Computed values

Mo₅As₄ [#87] by LDA → electronic DOS in a window of about ±0.2 eV centered on the Fermi energy 0.479 states/eV per atom
Fe₃CoNi [#42] by PBEsol → lattice parameter along the a axis 2.840 Å, unit-cell edge length b 3.928 Å, c-axis length 19.55 Å, calculated density 8.686 g cm⁻³, average nearest-neighbor distance ⟨dNN⟩ 2.411 Å, min. Co–1NN distance 2.410 Å
β-tin Ge [I41/amd] by r2SCAN → electronic DOS in a window of about ±0.2 eV centered on the Fermi energy 0.365 states/eV per atom, ⟨vF⟩ 14.09 10⁵ m/s
NaSn₂As₂ [#166], at 3 GPa by PET-OMAD-S (machine-learned potential) → average volume per atom 23.6 A^3/atom; vs observed: NaSn2As2 (R-3m) at ambient pressure: volume 25.55 Å³/atom (diffraction)